At the hybrid DFT (HSE06) level, Al5Sb3Se3 [No. 25] shows a theoretical minimum direct energy gap of 1.460 eV.

According to HISS+SOC, CdHg3ZnSe5 [No. 160] has a theoretical minimum direct energy gap of 0.495 eV.

At the hybrid DFT (HSE06) level, Al5AsSb4 [R3m] (+1.5% shear strain between [0001] and [11-20]) shows a theoretical minimum direct energy gap of 1.103 eV, a strain energy of 0.601 meV atom⁻¹ and a shearing stress of 0.458 GPa.

According to hybrid DFT (HSE06), 3R-AgGaO2 has a theoretical minimum direct energy gap of 3.448 eV. As measured, AgGaO2 (β, cristobalite structure, Pna21) has a band gap of 2.18 eV.

At the DFT (LDA) level, NaYS2 [No. 164] shows a theoretical minimum direct energy gap of 2.786 eV.

According to hybrid DFT (HSE06), HgPbF6 [No. 148] has a theoretical minimum direct energy gap of 2.932 eV.

At the hybrid DFT (HSE06) level, MgZnO2 [P-3m1] (+1% uniaxial strain along [0001]) shows a theoretical minimum direct energy gap of 3.661 eV. In experiments on MgZnO2 (alloy, P63mc), the band gap is 4.5 eV (film).

At the evGW0@PBEsol level, t-ZrO2 (biaxially strained by -2% in the (100) plane) shows a theoretical minimum direct energy gap of 5.930 eV. In the lab, ZrO2 (tetragonal, P42/nmc) shows a smallest direct gap of 5.87 eV (film, nanostructure, 5 nm layers in Al2O3 nanolaminate, Al2O3 absorption subtracted, optical transmission and reflection).